- triclinic C₆H₈Tl₂O₄ (P1̄): TM (remark: doubtful: it includes the strain energy of another functional's geometry) formation energy -0.3 eV per atom
- tetragonal Sc₅GaTe₄ (I4/m): PET-OMat-S (machine-learned potential) shear modulus (Hill average) 29.57 GPa, Young's modulus (Hill average) 76.01 GPa, elastic constant C11 109.5 GPa, elastic constant C12 36.69 GPa, elastic constant C13 23.28 GPa, elastic constant C33 147.2 GPa
- cubic Pb₂AlNbO₆ (Fm3̄m): BEEF-vdW lowest optical phonon at the zone centre (negative if imaginary) 45.70 cm⁻¹
- rhombohedral Cd₂HfTiO₆ (R3), +1.5% axial strain in the [0001] direction: N12 volume 12 Å³ per atom
- cubic MgNbCo₂ (Fm3̄m): DFT (r2SCAN) volume 14 Å³ per atom
- tetragonal La₅AgSe₈ (I4̄): hybrid DFT (HSE06) calculated band gap 2.2 eV
- LiNbO3-type LiTaO₃: r2SCAN0 calculated smallest direct gap 6.432 eV [experiment: smallest direct gap = 4.9 eV (298 K)]
- W3CAs (Cmcm): DFT (PBEsol) density of states within about 0.2 eV of the Fermi level 0.623 states/eV per atom
- Fe7Pt (Cmmm), +1% biaxial strain in the (010) plane: MEAM (force field) (remark: doubtful: it relaxed to a cell whose proportions differ from the given one's by over 8%) energy relative to the unstrained cell 2.250 meV/atom, mean in-plane stress, positive in tension 2.864 GPa
- monoclinic CaCoF₅ (C2/m), (001) in-plane biaxial strain of -3%: hybrid DFT (HSE06) calculated band gap 4.4 eV
- C14H14N4O4 (P-1): HSE06+D3 calculated smallest direct gap 3.198 eV
- monoclinic ordered Sn₀.₄Si₀.₂Ge₀.₄ (Cm): DFT (PBEsol) formation energy 0.1 eV per atom
- monoclinic TiZn₂Al₅ (C2/m), (010) in-plane biaxial strain of +1%: DFT (PBEsol) calculated band gap 0.0 eV
- orthorhombic Fr₃CsBrCl₃ (Amm2): PET-MAD-S 1.6 (machine-learned potential) volume 46 Å³ per atom
- triclinic C₄H₈N₃O₄As (P1), using the C₄H₈N₃O₄P cell parameters: HSE06+BSE binding energy of the lowest direct exciton 1.643 eV, energy of the lowest bright exciton 3.193 eV, refractive index at 589 nm with excitons 1.857
- KNaBeGeI6 (R3): hybrid DFT (HSE06) mean electron effective mass 1.14 electron masses
- HfZr2Pt4As4 (Pm): DFT (r2SCAN) volume 18 Å³ per atom
- α-PbO2-type SnO₂, (100) in-plane biaxial strain of -1.5%: PET-OMAD-S+D3(BJ) (machine-learned potential) energy relative to the unstrained cell 3.587 meV/atom, mean in-plane stress, positive in tension -3.274 GPa
- tetragonal Mg₂ZrRu₄Ge (P4/mmm): hybrid DFT (HSE06) (remark: without LO-TO splitting) highest zone-center phonon frequency 353 cm⁻¹
- monoclinic V₄CoSe₈ (C2/m): HISS largest spin moment on one atom 1.867 μB
- MoIr3 (P63/mmc): MACE-MPA-0 (machine-learned potential) volume 15 Å³ per atom [experiment: volume = 14.29 Å³/atom (diffraction)]
- rhombohedral LaH₂Cl (R3̄m): PET-OMAD-S+D3(BJ) (machine-learned potential) shear modulus (Hill average) 20.70 GPa, Young's modulus (Hill average) 54.19 GPa, elastic constant C11 144.1 GPa, elastic constant C12 87.80 GPa, elastic constant C13 12.43 GPa, elastic constant C33 38.55 GPa
- monoclinic V₂OF₅ (C2), (001) in-plane biaxial strain of -3.6%: hybrid DFT (HSE06) largest spin moment on one atom 1.558 μB
- AgZnTaO4 (I-4): LAK (remark: doubtful: it includes the strain energy of another functional's geometry) formation energy -2.1 eV per atom
- Ni7GaAs2 (I4/mmm): DFT (LDA) density of states within about 0.2 eV of the Fermi level 0.469 states/eV per atom
- Sn4Zn4S7Se (P3m1): hybrid DFT (HSE06) calculated band gap 0.0 eV
- orthorhombic PtAg₃Cu₄ (Pmm2), (100) in-plane biaxial strain of +0.5%: DFT (PBEsol) density of states within about 0.2 eV of the Fermi level 0.248 states/eV per atom, energy relative to the unstrained cell 0.205 meV/atom, mean in-plane stress, positive in tension 0.709 GPa
- tetragonal Zr₃Co₂Cu (P4/mmm): MACE-MPA-0 (machine-learned potential) lowest optical phonon at the zone centre (negative if imaginary) 46.36 cm⁻¹
- orthorhombic Ta₂WVS₈ (Imm2), at a pressure of 0.5 GPa: rev-vdW-DF2 volume 18 Å³ per atom
- Hg2SeTe (Pmmn): SevenNet-l3i5 (machine-learned potential) volume 27 Å³ per atom
- ZnGa₂O₄ spinel, +1.6% [001] uniaxial strain, lateral dimensions fixed: DFT (PBEsol) mean electron effective mass 0.23 electron masses
- Ba2Lu2O5 (P4/mmm): HISS+SOC lowest optical phonon at the zone centre (negative if imaginary) -35.71 cm⁻¹